Computed values

[DFT-PBEsol] B2 AuZn (space group Pm-3m): lattice parameter along the a axis = 3.128 Å, mass per unit volume = 14.23 g cm⁻³, average nearest-neighbor distance ⟨dNN⟩ = 2.709 Å; vs measured: a = 3.14 Å (B2)
[DFT-PBEsol] 2H-BaMnO3 (space group P63/mmc) (remark: not the ground state): lattice parameter along the a axis = 5.654 Å, c-axis length = 4.849 Å, mass per unit volume = 5.945 g cm⁻³, average nearest-neighbor distance ⟨dNN⟩ = 2.085 Å; vs measured: a = 5.699, c = 4.814 Å (diffraction); BaMnO3 (β, hexagonal, P63/mmc): density 6.07 g/cm³ (pycnometry)
[DFT-PBE] MnFePt2 (space group Pmmm), +0.8% uniaxial strain along [010]: lattice parameter along the a axis = 2.769 Å, b = 3.724 Å, c-axis length = 5.533 Å, mass per unit volume = 14.58 g cm⁻³, average nearest-neighbor distance ⟨dNN⟩ = 2.698 Å, minimum first-shell distance around Fe = 2.694 Å
[DFT-PBEsol] BaPbNb2O6 (space group P4/mmm): lattice parameter along the a axis = 4.054 Å, c-axis length = 8.121 Å, mass per unit volume = 7.795 g cm⁻³, average nearest-neighbor distance ⟨dNN⟩ = 2.195 Å
[DFT-PBE] PtNiGeSi (space group Pm), (001) in-plane biaxial strain of +2.4%: lattice parameter along the a axis = 5.608 Å, b = 3.640 Å, c-axis length = 5.842 Å, mass per unit volume = 9.873 g cm⁻³, average nearest-neighbor distance ⟨dNN⟩ = 2.392 Å, minimum first-shell distance around Pt = 2.449 Å
[DFT-PBEsol] Fe2CoNi (space group Fm-3m), at p = 3 GPa: lattice parameter along the a axis = 5.597 Å, mass per unit volume = 8.688 g cm⁻³, average nearest-neighbor distance ⟨dNN⟩ = 2.424 Å, minimum first-shell distance around Fe = 2.424 Å, maximum distance from Fe to its first-shell neighbors = 2.424 Å, volume strain εV = -1.394 %
[PBE+U] Cu3Co3WO8 (space group R-3m): lattice parameter along the a axis = 6.172 Å, c-axis length = 15.27 Å
[DFT-PBEsol] D022 VNi3 (space group I4/mmm), +0.5% uniaxial strain along [001]: lattice parameter along the a axis = 3.474 Å, c-axis length = 7.146 Å, mass per unit volume = 8.744 g cm⁻³, average nearest-neighbor distance ⟨dNN⟩ = 2.456 Å, minimum first-shell distance around Ni = 2.456 Å, maximum distance from Ni to its first-shell neighbors = 2.492 Å; vs measured: unstrained VNi3 (I4/mmm): a = 3.522, c = 7.184 Å (diffraction)
[DFT-PBE] GaAl2N3 (space group Immm), (001) in-plane biaxial strain of -2%: lattice parameter along the a axis = 2.869 Å, b = 4.057 Å, c-axis length = 8.855 Å, mass per unit volume = 5.339 g cm⁻³, average nearest-neighbor distance ⟨dNN⟩ = 2.019 Å, minimum first-shell distance around Ga = 2.028 Å
[DFT-PBEsol] Li2H2SeO5 (space group P21), -1.6% uniaxial strain along [001]: lattice parameter along the a axis = 5.647 Å, b = 4.957 Å, c-axis length = 8.313 Å, mass per unit volume = 2.603 g cm⁻³, average nearest-neighbor distance ⟨dNN⟩ = 1.514 Å, minimum first-shell distance around H = 0.992 Å; vs measured: Li2H2SeO5 (P21): a = 5.586, b = 5.009, c = 8.435 Å (single crystal, 100 K, single-crystal X-ray diffraction, on the paper's own axes); unstrained Li2H2SeO5 (P21): density 2.565 g/cm³
[DFT (LDA)] Co3NiSi4 (space group R3), -1.2% [0001] uniaxial strain: lattice parameter along the a axis = 6.199 Å, c-axis length = 7.512 Å, mass per unit volume = 6.931 g cm⁻³, average nearest-neighbor distance ⟨dNN⟩ = 2.293 Å, minimum first-shell distance around Ni = 2.305 Å, maximum distance from Ni to its first-shell neighbors = 2.685 Å
[DFT-PBE] La2FeAlO6 (space group P4/mmm): lattice parameter along the a axis = 5.504 Å, c-axis length = 3.795 Å, mass per unit volume = 6.594 g cm⁻³, average nearest-neighbor distance ⟨dNN⟩ = 2.059 Å